Calculated properties

MoSe2, isolated sheet / PW91 / CBM depth below vacuum 3.84 eV
PbCdTe2 (space group C2/m, no. 12), -1.5% biaxial strain in (001), no Poisson relaxation / HSE06 hybrid DFT / theoretical energy gap 0.33 eV
BaHf2O5 (space group C2/m) / GGA-PBEsol / theoretical energy gap 3.47 eV
GeSc2SeTe3 (space group Imm2, no. 44), uniaxially strained by +3% along [001] / GGA-PBEsol / strain energy Es 6.679 meV per atom / axial stress under uniaxial loading (tensile positive) 2.188 GPa
Mg2LaPd9 (space group R-3m, no. 166), same cell size and shape as Mg2LaNi9 / GGA-PBEsol / average nearest-neighbour interatomic distance 2.465 Å / average first-shell bond length around the Pd site 2.427 Å
ordered Hf0.75Ti0.25O2 (space group P-43m, no. 215) / DFT-LDA (remark: doubtful) / harmonic average of the effective mass of holes over crystal directions 2.529 m_0
Fe3Pd (space group C2/m) / MACE-MPA-0 (machine-learned potential) (remark: without LO-TO splitting) / highest Γ-point phonon frequency 208 cm^-1
rock-salt SrO (space group Fm-3m) / GGA-PBEsol (remark: without LO-TO splitting) / highest Γ-point phonon frequency 206 cm^-1; vs experiment: highest zone-centre phonon = 224 cm⁻¹